Computed values

Task: estimate the r2SCAN result for Hf4O2N3 (R-3m).
Answer: volume per atom 11.9 Å³/atom

Task: estimate the r2SCAN result for ThZrO4(001) surface (P2_1, no. 4).
Answer: surface energy γ 1.35 J/m²

Q: What does r2SCAN give for Cr2VBO6 (Pna2_1, no. 33)?
A: The E_f is -2.52 eV atom⁻¹.

Task: estimate the r²SCAN+rVV10 result for Ca2Hg2N (R-3m, no. 166).
Answer: magnetic moment 0.00 Bohr magnetons per atom

Task: estimate the r²SCAN+U result for GaCrMo2O8 (Cmm2, no. 35).
Answer: calculated density 5.76 g/cc and energy relative to competing phases 11 meV atom⁻¹

Q: What does BEEF-vdW give for Rh2PdGa4 (P4/mmm, no. 123)?
A: The E_f is -0.52 eV atom⁻¹.

Task: estimate the DD-r²SCANH with spin-orbit coupling result for ordered In0.5Ga0.5F3 (R-3, no. 148).
Answer: calculated bandgap energy 10.50 eV

Q: What does r2SCAN give for Zr5MnSi3 (P-62m, no. 189)?
A: The bulk modulus B is 127 GPa.

Task: estimate the r²SCAN+rVV10 result for HgTi4Se8I (R3m) (remark: the magnetic order is undecided).
Answer: site magnetic moment (max.) 0.28 μB, μ_0M_s 0.02 T, abs((N_↑ − N_↓)/(N_↑ + N_↓)) at EF 63 % and min(E_non-FM) − EFM 0.5 meV per magnetic atom

Q: What does r2SCAN give for CaHf15O31 (P1, no. 1)?
A: The magnetic moment is 0.00 Bohr magnetons per atom.

Task: estimate the r2SCAN result for Rb2GdScO4 (Pbcm).
Answer: calculated bandgap energy 3.86 eV

Q: What does rev-vdW-DF2 give for Y3C5I (C2/m, no. 12)?
A: The calculated bandgap energy is 0.00 eV.

Q: What does r2SCAN give for YScCu2 (Fm-3m)?
A: The bulk modulus B is 84 GPa.

Task: estimate the r2SCAN result for Ca3Ga3SbSi2O14 (P321).
Answer: magnetic moment 0.00 Bohr magnetons per atom

Task: estimate the r2SCAN result for ordered Hf0.5Zr0.5O2(11-1) surface (P-1, no. 2) (against: InP).
Answer: depth of the valence band maximum below the vacuum level in semilocal DFT 7.18 eV and semi-local DFT electron affinity (EA) 2.88 eV

Task: estimate the r²SCAN+rVV10 result for BaAuC8 (Pmmm, no. 47).
Answer: E_f -0.12 eV atom⁻¹

Task: estimate the r²SCAN+rVV10 result for BeWH4CO4 (F-43m, no. 216).
Answer: bulk modulus B 93 GPa

Task: estimate the r²SCAN+rVV10 result for MoB6O12 (R-3, no. 148).
Answer: volume per atom 12.4 Å³/atom

Q: What does HSE06 give for silver indium ditelluride (P-4m2, no. 115)?
A: The calculated Eg (direct) is 0.69 eV.
Experiment gives AgInTe2 (I-42d) a smallest direct gap of 1.12 eV (300 K, absorption).

Task: estimate the r²SCAN+rVV10 result for La6PtI10 (P-1).
Answer: magnetic moment 0.00 Bohr magnetons per atom

Task: estimate the r2SCAN result for Be2SiC2 (Ibca, no. 73).
Answer: E_f -0.10 eV atom⁻¹

Task: estimate the r²SCAN+rVV10 result for Lu3AsS3 (Pm-3m).
Answer: bulk modulus B 87 GPa

Task: estimate the r2SCAN result for NiAs-type IrSn (P6_3/mmc, no. 194).
Answer: volume per atom 19.4 Å³/atom
In the lab, it shows a volume of 19.05 Å³/atom (diffraction).

Task: estimate the HSEsol result for HgTe2 (P3_221, no. 154).
Answer: calculated bandgap energy 1.39 eV

Q: What does r2SCAN give for Hf4In2C3 (C2/m, no. 12) (spin-restricted)?
A: The E_f is -0.83 eV atom⁻¹.

Q: What does r2SCAN give for TlZnO(AsO4) (Pnnm, no. 58)?
A: The calculated density is 5.88 g/cc, the energy relative to competing phases is 59 meV atom⁻¹ and the cohesive energy is 3.79 eV atom⁻¹.

Task: estimate the HSE06 result for Zn15Os(CO3)16 (R-3).
Answer: calculated band-gap energy (incl. SOC) 2.33 eV

Task: estimate the r²SCAN+U+rVV10 result for Ti2O3F2(110) surface (Cmmm, no. 65).
Answer: surface energy γ 0.79 J/m²

Q: What does r2SCAN give for Pt2In3(01-12) surface (P3m1, no. 156)?
A: The surface energy γ is 0.89 J/m².

Task: estimate the r²SCAN+U result for AlTiO3 (P-1).
Answer: magnetic moment 0.00 Bohr magnetons per atom

Q: What does HSE06 give for Lu2PaNbO8 (I-4, no. 82)?
A: The volume per atom is 12.4 Å³/atom.

Q: What does r²SCAN+rVV10 give for Ba38LaMoBi16O16 (I4/mmm, no. 139)?
A: The volume per atom is 33.4 Å³/atom.